Formula, Symmetry, System, Method, Remark, Result, experiment
In3PAs2, I-4m2, -, DFT (LDA), -, volume 26.3 Å³/atom, -
Fe₅Pt₄Ni, "Pmmm, orthorhombic", -, EAM (force field), -, bulk modulus 189 GPa, -
LiSb₃O₄Cl₂, "Amm2, orthorhombic", -, DFT-PBEsol, -, energy of formation -1.43 eV/atom, -
beta-TeO₂, -, P = 2 GPa, r2SCAN+D3(BJ), -, calculated band gap 2.52 eV, TeO2 (Pbca) at ambient pressure: optical gap 3.7 eV (optical absorption)
TiGa₁₂, "Im3̄, cubic", -, PET-OMat-S (machine-learned potential), -, energy of formation -0.08 eV/atom, -
D019 Fe₃Ga, "P6₃/mmc, hexagonal", -1.5% isotropic strain within the (0001) plane, GAM, -, calculated band gap 0.00 eV, -
Ba₂MnO₃, "P3̄m1, trigonal", -, optB86b-vdW, -, largest spin moment on one atom 4.443 μB, -
Sn5Ge3O8, P4mm, +1.5% biaxial strain in the (001) plane, r2SCAN+rVV10, -, lattice constant a 3.769 Å; lattice constant c 18.19 Å; density 6.038 g/cm³; mean distance to the nearest neighbour 2.159 Å; shortest distance from Sn to its first shell of neighbours 2.211 Å; longest distance from Sn to its first shell of neighbours 2.217 Å, -
Mo₃Pt₂Cu₃, "R32, rhombohedral", -, DFT-HSE06, -, energy of formation 0.16 eV/atom, -
BaMgAg2Nb2O8, P-3, -, DFT-r2SCAN, -, volume 14.6 Å³/atom, -
ScBiO3, C2/m, -, DFT-PBEsol, -, energy of formation -2.45 eV/atom, -
KInP2S7, C2, at 1 GPa, DFT (LDA), -, volume 22.4 Å³/atom, KInP2S7 (C2) at ambient pressure: volume 24.74 Å³/atom (diffraction)
Ga₂AlP₃, "Cm, monoclinic", "Cm ordering, 50% unlike pairs", PET-OMat-S (machine-learned potential), -, energy relative to the Cm order with 44% unlike pairs 0.221 meV/atom, -
Sb₂S₂Se, "Pnnm, orthorhombic", -, DFT-HSE06, doubtful: it includes the strain energy of another functional's geometry, energy of formation -0.13 eV/atom, -
FeCo₂PtN, "P4/mmm, tetragonal", -2% isotropic strain within the (001) plane, DFT (LDA), -, volume 10.2 Å³/atom, -
Zn₂Hg₂Se₃S, "Pm, monoclinic", -, SevenNet-0 (machine-learned potential), -, bulk modulus 48 GPa, -